First-principles data

Task: estimate the HSE result for cubic Rb3RhH6 in Fm-3m, cubic.
Answer: calculated band gap 4.55 eV

Q: What does DFT-LDA give for MgGa in C2/m?
A: The calculated band gap is 0.00 eV.

Task: estimate the HSE result for PdTiNi2Ge2 in P-6m2.
Answer: calculated band gap 0.00 eV

Q: What does SOGGA give for orthorhombic HfRuGe in Pnma, orthorhombic?
A: The calculated band gap is 0.00 eV.

Task: estimate the PBE0 result for trigonal MgCd2HgS4 in P3m1, trigonal (cell parameters taken from MgCd2HgSe4).
Answer: calculated band gap 2.13 eV

Q: What does r2SCAN+D3(BJ) give for triclinic C16H10ZnN4O2 in P-1, triclinic (pressurized to 4 GPa)?
A: The calculated band gap is 2.38 eV.

Task: estimate the optB88-vdW result for monoclinic Ta2Ru in C2/m, monoclinic (under uniaxial strain of -1.2% in the [100] direction).
Answer: calculated band gap 0.00 eV

Q: What does DFT-LDA give for cubic lithium peroxide in F-43m, cubic?
A: The calculated band gap is 0.00 eV.
Experimentally, LiO (P63/mmc) has an optical gap of 3.0 eV (powder, 295 K, UV/Vis diffuse reflectance).

Task: estimate the BEEF-vdW result for tetragonal Co2FeSi in P4/mmm, tetragonal.
Answer: calculated band gap 0.00 eV

Task: estimate the r²SCAN result for tetragonal Mg4ZnGa in P4/mmm, tetragonal (under uniaxial strain of +3% in the [100] direction).
Answer: calculated band gap 0.00 eV

Task: estimate the SCAN+rVV10 result for tetragonal TiMnPt2 in P4/mmm, tetragonal (remark: doubtful).
Answer: calculated band gap 0.00 eV

Q: What does HSE give for rhombohedral Cu3Se2 in R32, rhombohedral (pressurized to 4 GPa)?
A: The calculated band gap is 0.00 eV.

Task: estimate the HSE result for rhombohedral Pb2TiBiSe6 in R-3, rhombohedral (-3% biaxial strain parallel to (0001), zero out-of-plane strain).
Answer: calculated band gap 0.00 eV

Q: What does HSE give for cubic Sr2WCdO6?
A: The calculated band gap is 4.49 eV.

Task: estimate the HSE result for NpSi2 in C2/c (+3% biaxial strain in the (001) plane).
Answer: calculated band gap 0.00 eV

Q: What does LAK give for hexagonal palladium silicide in P-62m, hexagonal (uniaxially strained by +1.5% along [11-20], zero transverse strain)?
A: The calculated band gap is 0.00 eV.
When unstrained Pd2Si (P-62m) is measured, the band gap is 0 eV (a metal, no gap).

Q: What does OFR2 give for SnPd4In in Cmmm?
A: The calculated band gap is 0.00 eV.

Task: estimate the HSE result for tetragonal silicon in P42/mnm, tetragonal.
Answer: calculated band gap 1.90 eV
As measured, Si (diamond-type) has a band gap of 1.1 eV (indirect).

Task: estimate the HSE result for monoclinic HfZrTa4Mo2C6 in Pm, monoclinic.
Answer: calculated band gap 0.00 eV

Q: What does PBEsol+DMFT give for BaEr2MnO5 in Immm (remark: 4f levels left out)?
A: The calculated band gap is 0.00 eV.

Task: estimate the GGA-PBEsol result for W5RuNi2 in P-4m2.
Answer: calculated band gap 0.00 eV

Task: estimate the HSE result for hexagonal BaCaSbH in P63mc, hexagonal.
Answer: calculated band gap 2.27 eV

Task: estimate the HSE06+D3(BJ) result for monoclinic C10H16N2O3S4 in C2/c, monoclinic.
Answer: calculated band gap 3.85 eV

Task: estimate the MS-PBEl result for trigonal barium disilicide in P-3m1, trigonal (uniaxially strained by -3% along [1-100], zero transverse strain).
Answer: calculated band gap 0.00 eV
In experiments on unstrained BaSi2 (Pnma), the band gap is 1.24 eV (diffuse reflectance).